Calculated properties

Compound  Space group  System  Functional  Remark  Result  expt.
trigonal AlInN2  P3m1  -  WC  -  atomic volume 12.9 Å^3/atom  -
alpha-FeBiO3  -  -3% equibiaxial strain in (10-10)  DFT (PBE)  not the ground state  density of states within about 0.2 eV of the Fermi energy 0.634 states/eV per atom; spin polarisation near the Fermi level -53.94 %; largest local spin magnetic moment μ_spin 3.123 Bohr magnetons; energy relative to the unstrained structure 9.442 meV atom⁻¹; mean in-plane stress σ_∥ (positive = tensile) -3.850 GPa  FeBiO3 (R3c): ordered moment 3.9 μB (for Fe, give or take 0.2, including the spin that spreads onto neighbouring oxygen, at 5 K, by inelastic neutron scattering, on a single crystal)
cuprite Cu2O  -  -  DFT (PBEsol)  doubtful  incompressibility 130 GPa  bulk modulus 112 GPa (cuprite, simple cubic, quoted earlier experiment)
orthorhombic TaAlO4  Pbcn  +0.8% equibiaxial strain in (010)  DFT (PBEsol)  -  lattice parameter a 4.508 Å; length of lattice vector b 11.22 Å; c-axis lattice parameter 4.801 Å; theoretical density 7.438 g/cm3; mean distance to the closest neighbouring atom 1.898 Å; shortest center-to-vertex distance in the Al coordination polyhedron 1.891 Å  TaAlO4 (Pbcn): a = 4.473, b = 11.308, c = 4.775 Å (diffraction, on the paper's own axes); unstrained TaAlO4 (alumotantite, Pbcn): density 7.47 g/cm³
orthorhombic AlGaP2  Pmm2  -  GFN1-xTB (tight binding)  -  E − E(Pm order, 44% unlike pairs) -8.284 meV atom⁻¹  -
SnCdO2  P4mm  -  PBE+D3(BJ)  -  atomic volume 17.0 Å^3/atom  -
orthorhombic Pt2CoFe  Cmmm  -  rSCAN  -  magnetic moment 1.52 μB/atom  -
PdPtS4  -  ultrathin sheet, biaxial in-plane strain ε = +1.5%  DFT (PBEsol)  -  conduction-band effective mass 0.40 m_0  -
tetragonal VLiO2  I4_1/amd  +1.2% strain applied along the [110] axis  MACE-MPA-0 (machine-learned potential)  -  energy relative to the unstrained structure 0.188 meV atom⁻¹; σ (uniaxial, tension positive) 0.519 GPa  -
hexagonal Pt9Re  P-6m2  -  PET-OMat-S (machine-learned potential)  without LO-TO splitting  top zone-centre optical mode 198 cm^-1  -
tetragonal HfZrPb2O6  P4mm  -  MACE-MPA-0 (machine-learned potential)  without LO-TO splitting  top zone-centre optical mode 736 cm^-1  -
rhombohedral NbTaK2O6  R3m  -3% equibiaxial strain in (11-20)  PBE0@PBE  -  computed E_gap 4.60 eV  unstrained KTa0.5Nb0.5O3 (alloy): band gap 3.6 eV